Simulation summary

With vdW-DF3-opt2, we obtain for LaSbS2Br2 (P21/c, #14) a calculated band gap of 2.03 eV.
Calculations on titanite-type CaSi2O5 (C2/c, #15) with revPBE+D3 yield a calculated band gap of 5.14 eV.
Calculations on theta-Fe4Al13 with MS2 yield a formation energy of -0.25 eV/atom.
With LAK, we obtain for SbF3 (antimony trifluoride) (Ama2, #40) a formation energy of -2.59 eV/atom. In the lab, it shows a formation enthalpy of -217.2 kcal/mol (298 K).
Calculations on corundum-type Mg4Ta2O9 (P-3c1, #165) with PBE0 yield an ε(0) of 12.0. In experiments on it, the static permittivity is 11.5 (powder, microwave dielectric measurement).
With OFR2, we obtain for cubic cadmium sulfide (F-43m, #216) a cell length a of 5.836 angstrom. When CdS (F-43m) is measured, a = 5.818 Å.
Calculations on wurtzstannite copper cadmium germanium sulfide with r2SCAN meta-GGA yield a volume of 19.8 Å3/atom. As measured, it has a volume of 19.85 Å³/atom (diffraction).
Calculations on C15 ZrCr2 (Fd-3m, #227) with r2SCAN+D4 (remark: in the listed cell's axes, as a mean over any domains of the calculated I4_1/amd structure) yield a C11 of 151 GPa, a C12 of 33.6 GPa, a C13 of 33.6 GPa, a C33 of 151 GPa, a C44 of 59.0 GPa and a C66 of 59.0 GPa.
Calculations on cubic potassium manganese fluoride with DFT-LDA yield a bulk elastic modulus of 83 GPa. When it is measured, the bulk modulus is 63.22 GPa (perovskite, single crystal, 298 K, isothermal, ultrasonic pulse).
With r2SCAN meta-GGA, we obtain for Ti2CS (P63/mmc) a bulk elastic modulus of 190 GPa. Measurements on it find a bulk modulus of 191 GPa (powder, 298 K, high-pressure XRD).
With HSEsol, we obtain for body-centered cubic silver phosphate a calculated band gap of 1.69 eV.
Calculations on pyrochlore KOs2O6 with vdW-DF-cx yield a cell length a of 10.119 angstrom. In experiments on it, a = 10.101 Å (cubic beta-pyrochlore, X-ray diffraction).
With r2SCAN+D3, we obtain for 3R-zirconium dichloride a volume of 21.4 Å3/atom. In the lab, ZrCl2 (R3m) shows a volume of 21.33 Å³/atom (diffraction).
With revPBE+D3, we obtain for kyawthuite (bismuth antimonate) a highest phonon frequency as q → 0 including the nonanalytic term of 727 cm^-1.
With AM05, we obtain for CeSn3 (Pm-3m, #221) a C33 of 107 GPa, a C44 of 47.8 GPa and a C66 of 47.8 GPa.
With r2SCAN+rVV10, we obtain for BaCuB2O5 (C2) (remark: in its own antiferromagnetic order) a total magnetic moment per atom of 0.00 Bohr magnetons per atom.
Calculations on AgAuTe4 (P2/c, #13) with AM05 (remark: without LO-TO splitting) yield a top zone-centre optical mode of 170 cm^-1. As measured, it has a highest zone-centre phonon of 158 cm⁻¹ (300 K, polarized Raman).
Calculations on Th2S3 (thorium sesquisulfide) (Pnma, #62) with r2SCAN+rVV10, corrected for spin-orbit coupling yield a formation energy of -2.25 eV/atom. Measurements on it find a formation enthalpy of -2.272 eV/atom (298 K).
With DFT-LDA, we obtain for monoclinic CuO (C2/c) (remark: the same as without the splitting, since it is a metal in LDA) a highest phonon frequency as q → 0 including the nonanalytic term of 560 cm^-1.
With r2SCAN+D3, we obtain for BaDy2CuO5 (Pnma, #62) (remark: 4f levels left out) a calculated band gap of 1.59 eV.
With DFT (PBE), we obtain for rock-salt EuTe (Fm-3m) a cell length a of 6.538 angstrom. Experimentally, EuTe (Fm-3m) has a = 6.598 Å (rock salt, undoped, insulating).
Calculations on Bi2MnTe4 (R-3m) with vdW-DF3-opt2 yield a cell length a of 4.313 angstrom and a lattice parameter c of 40.852 angstrom. Experiment gives it a = 4.309, c = 40.679 Å (10 K, neutron powder diffraction).
With BLYP, we obtain for spinel manganese thiochromite a volume of 19.1 Å3/atom. Experiment gives MnCr2S4 (Fd-3m) a volume of 18.45 Å³/atom (diffraction).
Calculations on InVO4 (Cmcm) with RPBE yield a formation energy of -1.94 eV/atom.